{"formula": "Cu2AlGaO4", "sg": "P-3m1", "xc": "PBEsol", "theoretical band gap [eV]": 1.4, "measured": "CuAl0.5Ga0.5O2 (alloy, R-3m): band gap 2.84 eV (optical absorption)"}
{"formula": "PtNi3Si4", "sg": "Amm2", "xc": "PBE", "theoretical band gap [eV]": 0.0}
{"formula": "hexagonal MoTe2", "xc": "vdW-DF-cx", "theoretical band gap [eV]": 0.6, "measured": "band gap 1.0 eV (2H)"}
{"formula": "MgGa2GeN4", "sg": "I-4", "xc": "PBE+D3(BJ)", "theoretical band gap [eV]": 2.0}
{"formula": "t-HfO2", "case": "-3% biaxial strain in the (110) plane, other dimensions held", "xc": "GLLB-SC", "theoretical band gap [eV]": 7.6, "measured": "unstrained HfO2 (phase not stated): band gap 5.8 eV (approximate value)"}
{"formula": "Ba2ZrTiO6", "sg": "P4/mmm", "case": "-1% uniaxial strain along [110]", "xc": "PBEsol", "theoretical band gap [eV]": 1.8, "measured": "unstrained Ba2ZrTiO6 (alloy, Pm-3m): band gap 3.3 eV (diffuse reflectance)"}
{"formula": "KHClF", "sg": "Ima2", "xc": "HSE06", "theoretical band gap [eV]": 6.7}
{"formula": "Pb2HfSnO6", "sg": "P4/mmm", "xc": "r2SCAN+rVV10", "theoretical band gap [eV]": 2.9}
{"formula": "Al4AsP3", "sg": "P-43m", "xc": "B3PW91", "theoretical band gap [eV]": 2.5}
{"formula": "Zn4GeSiO8", "sg": "I-4", "case": "+2% uniaxial strain along [110]", "xc": "HSE03", "theoretical band gap [eV]": 3.8}
{"formula": "Mo4SeTe7", "sg": "P3m1", "case": "+1% uniaxial strain along [1-100]", "xc": "HSE06@PBE", "theoretical band gap [eV]": 0.9}
{"formula": "MoSeTe", "sg": "P3m1", "case": "+1.5% biaxial strain in the (0001) plane", "xc": "PBE", "theoretical band gap [eV]": 0.4}